Calculated properties

* Hf<sub>5</sub>S<sub>6</sub>Se<sub>4</sub> in Cm, -1% (001) biaxial strain: PBE+D3(BJ) (remark: doubtful) effective mass of electrons 0.47 mₑ
* In<sub>2</sub>PAs in F-43m, -1.6% (001) biaxial strain: PET-OMat-S+D3(BJ) (machine-learned potential) cell volume per atom 26.6 Å³/atom
* In<sub>2</sub>Ga<sub>5</sub>P<sub>7</sub> in R3m: PET-OMAD-S (machine-learned potential) cell volume per atom 21.6 Å³/atom
* Mg<sub>3</sub>PAs in Cmme, -2% (100) biaxial strain: GGA-PBE cell volume per atom 22.2 Å³/atom
* TeSe3 in Fmmm: r²SCAN enthalpy of formation 0.20 eV/atom
* Ge<sub>5</sub>Si<sub>3</sub> in P3m1, at 2 gigapascals: Tersoff (force field) cell volume per atom 21.1 Å³/atom
* Sc3In2N5 in Immm: PET-OMat-S (machine-learned potential) cell volume per atom 12.1 Å³/atom
* ThMnSe<sub>3</sub> in Cmcm: GGA-PBEsol (remark: not the ground state) near-Fermi-level density of states (DOS, window half-width ≈ 0.2 eV) 0.217 states/eV per atom, spin polarization around the Fermi energy 29.01 %, maximum atom-resolved spin moment 4.013 Bohr magnetons
* Au<sub>3</sub>Fe in C2/m: LDA magnetization M 0.77 μB/atom [experiment: Au3Fe (alloy, Fm-3m): saturation moment per atom 0.725 μB]
* WNb<sub>3</sub>Se<sub>7</sub>Te in P3m1, -0.75% (0001) biaxial strain: PBE+D3(BJ) (remark: doubtful) near-Fermi-level density of states (DOS, window half-width ≈ 0.4 eV) 0.599 states/eV per atom
* CoPtSi<sub>2</sub> in Pmc2<sub>1</sub>, +2.25% (001) biaxial strain: MACE-MPA-0 (machine-learned potential) cell volume per atom 13.8 Å³/atom
* β-SiC: GW (G₀W₀@PBEsol) computed minimum direct energy gap 5.576 eV [experiment: smallest direct gap 6.0 eV (cubic, 300 K)]
* InGa<sub>3</sub>Al<sub>2</sub>N<sub>6</sub> in Cm, +3% (010) biaxial strain: GGA-PBEsol longest Ga–neighbour distance in the first coordination sphere 2.035 Å, perpendicular strain ε<sub>⊥</sub> along the (010) normal -1.716 %
* cubic Rb<sub>3</sub>Bi in Fm-3m, -0.75% uniaxial deformation along [111]: r²SCAN elastic strain energy 0.213 meV per atom, stress along the uniaxial loading direction (positive for tension) -0.202 GPa
* Ti<sub>2</sub>NbVSi<sub>4</sub> in Pmmm: PET-OMAD-S (machine-learned potential) cell volume per atom 14.2 Å³/atom
* Li<sub>2</sub>PdIn in F-43m: r2SCAN+rVV10 DOS at the Fermi level 0.355 states/eV per atom, average Fermi velocity 9.323 10⁵ m/s
* KSbS<sub>2</sub> in C2/c: r²SCAN computed band gap E<sub>g</sub> 1.82 eV [experiment: band gap 1.67 eV (polycrystal, 300 K, database entry flagged as not calculated)]
* CuI in P3m1: PBE+D3(BJ) directionally averaged hole effective mass (harmonic mean) 0.642 mₑ [experiment: CuI (F-43m): hole mass 1.4 m_e (from emission band temperature shift, exciton-electron collision emission)]
* Sc<sub>3</sub>AlB<sub>2</sub>N<sub>6</sub> in Cm: HSE computed band gap E<sub>g</sub> 3.16 eV
* Rb2HgF4 in I4/mmm, at 1.5 GPa: AM05 cell volume per atom 19.6 Å³/atom
* W<sub>3</sub>Mo in P2/m: AM05 near-Fermi-level density of states (DOS, window half-width ≈ 0.2 eV) 0.489 states/eV per atom, average Fermi velocity 7.262 10⁵ m/s
* PtSeS in P-3m1: PBE+D3(BJ) computed band gap E<sub>g</sub> 0.00 eV
* NiCu in Pm-3m, at 12 gigapascals: PW91 magnetization M 0.00 μB/atom
* orthorhombic PbF<sub>2</sub>, (010) biaxial strain, ε<sub>∥</sub> = +1%, ε<sub>⊥</sub> = 0: GGA-PBEsol (remark: doubtful) effective mass of electrons 0.87 mₑ
* Hf<sub>3</sub>NbN<sub>4</sub> in C2/m, -1.2% (010) biaxial strain: GGA-PBEsol longest N–neighbour distance in the first coordination sphere 2.260 Å, perpendicular strain ε<sub>⊥</sub> along the (010) normal 0.829 %
* GeSi6C7 in R3m, at 6 GPa: rev-vdW-DF2 near-Fermi-level density of states (DOS, window half-width ≈ 0.4 eV) 0.209 states/eV per atom
* Ti<sub>2</sub>GaSeS<sub>2</sub> in C2, +1.2% uniaxial deformation along [010]: PET-OMAD-S (machine-learned potential) cell volume per atom 16.2 Å³/atom
* InF3 in Pm-3m, on the lattice of ScF3: HSEsol computed minimum direct energy gap 7.302 eV [experiment: unstrained InF3 (R-3c): band gap 8.2 eV]
* orthorhombic perovskite NaTaO<sub>3</sub> in Pnma: PET-OMat-S (machine-learned potential) cell volume per atom 12.1 Å³/atom [experiment: volume 12.54 Å³/atom (diffraction)]
* C15 YIr<sub>2</sub> in Fd-3m, -0.5% (001) biaxial strain: GGA-PBEsol cell volume per atom 17.4 Å³/atom [experiment: unstrained YIr2 (Fd-3m): volume 17.58 Å³/atom (diffraction)]
* Zr3GeO8 in I-42m, -0.5% uniaxial strain along [100]: rigid-ion Morse (force field) elastic strain energy -21.94 meV per atom, stress along the uniaxial loading direction (positive for tension) 7.998 GPa
* GaAlN<sub>2</sub> in P3m1, +1% (0001) biaxial strain: GGA-PBE elastic strain energy 2.947 meV per atom, average in-plane stress (tensile positive) 4.086 GPa